DFT results

## MoP (space group P-6m2), +1.6% uniaxial strain along [1-100]
rVV10 results
cell volume per atom: 15.0 A^3/atom
measured: unstrained MoP (P-6m2): volume 14.35 Å³/atom (diffraction)